First-principles data

We ran phonons at Γ and the response to a field (r2SCAN+rVV10) on GaCl2 (Pnna) and found that its static dielectric constant used in AMSET is 17.7 and its ħω_po is 16 meV.
When the potassium tantalum chloride K$_2$Ta$_3$Cl$_9$ (P$\bar{1}$, triclinic) (spin polarization neglected) is calculated with r2SCAN, the volume per atom is 26.0 A^3/atom. In the lab, K2Ta3Cl9 (C2/m) shows a volume of 25.31 Å³/atom (293 K, diffraction).
We ran r2SCAN+rVV10 on beta-CdP2 (P43212) and found that its κ$_L$ along a at 300 K (BTE, r2SCAN) is 8.43 W/(m K), its lattice contribution to the thermal conductivity along b at 300 K (Boltzmann transport, r2SCAN meta-GGA) is 8.43 W/(m K), its κ$_L$ along c at 300 K (r2SCAN-BTE) is 7.22 W/(m K), its phonon mean free path at 50% cumulative lattice thermal conductivity at 300 K (BTE, r2SCAN) is 294.4 nm, its direction-averaged phonon thermal conductivity of the isotopically pure crystal at 300 K from the Boltzmann transport equation with r2SCAN is 8.19 W/(m K) and its four-phonon scattering rate of heat-carrying phonons normalized to their total rate at 300 K (Boltzmann equation, r2SCAN functional) is 8.0 %. In experiments on CdP2 (P43212), the thermal conductivity is 15 W/(m K) (single crystal, 300 K).
When intermetallic TiIn (P4/mmm, tetragonal) is calculated with r2SCAN, the mass density is 6.98 g/cm3, the ΔE vs. competing phases is -25 meV atom⁻¹, the cohesive energy is 3.80 eV atom⁻¹ and the density of states at the Fermi energy is 0.38 per eV per atom.
When intermetallic La$_2$PtGa (Amm2, orthorhombic) is calculated with r2SCAN, the total magnetic moment per atom is 0.00 μB per atom.
When the intermetallic Ca$_2$Ag$_5$(130) surface (Ibam, orthorhombic) is calculated with r2SCAN, the surface energy σ is 0.74 J/m².
When the silver mercury aluminum telluride AgHg$_2$AlTe$_4$ (I$\bar{4}$2m, tetragonal) (carriers: holes, per-atom: 0.1) is calculated with PBEsol, the superconducting transition temperature at a doping of 0.1 holes per atom is 0.1 K, the superconducting critical temperature T$_c$ at a hole doping of 0.1 per atom (anisotropic theory) is 0.1 K, the electron-phonon coupling constant λ at a doping of 0.1 holes per atom is 0.37 and the Allen–Dynes logarithmic average frequency (0.1 holes/atom) is 6.4 meV.
When the lanthanum cobalt germanide LaCo$_5$Ge$_3$ (Pnma, orthorhombic) is calculated with r2SCAN, the maximum local magnetic moment is 1.68 μB, the magnetization is 0.00 T, the abs(P(E$_F$)) is 0.00 % and the ferromagnetic stabilization energy relative to the lowest competing magnetic order is -8 meV per magnetic atom.
We ran Meep, on r2SCAN with the gap of HSE06 on Ca2SnO4 (Pbam) and found that its extinction ratio of the wire grid at 193 nm is 7.4 dB and its wire-grid polarizer transmittance at 193 nm is 63 %.
When the neodymium magnesium antimonide Nd$_3$Mg$_2$Sb$_3$ (P6$_3$/mcm, hexagonal) is calculated with r2SCAN+rVV10 (remark: 4f moments left out), the total magnetic moment per atom is 0.00 μB per atom.
We ran r2SCAN on intermetallic Ba$_2$MgCd$_6$ (P$\bar{3}$m1, trigonal) and found that its formation energy per atom is -0.27 eV atom⁻¹.
We ran HSE06 on the lead tin sulfide Pb$_4$SnS$_5$ (R$\bar{3}$m, rhombohedral) and found that its calculated bandgap energy is 0.59 eV. Measurements on Pb0.8Sn0.2S (alloy, Pnma) find a band gap of 1.22 eV (295 K, diffuse reflectance).